Benchmark for Rh2Sn (Pnma)

Volume: lab: 15.94 Å³/atom (diffraction) | calculated: r2SCAN 15.73 Å³/atom; PBEsol 15.49 Å³/atom; PET-OMat-S (machine-learned potential) 16.18 Å³/atom; PET-MAD-S 1.6 (machine-learned potential) 15.75 Å³/atom; SevenNet-l3i5 (machine-learned potential) 16.28 Å³/atom; HSE06 15.51 Å³/atom; PBE 16.14 Å³/atom; PET-OMAD-S (machine-learned potential) 15.45 Å³/atom; vdW-DF3-opt2 15.8 Å³/atom; MACE-MPA-0 (machine-learned potential) 16.04 Å³/atom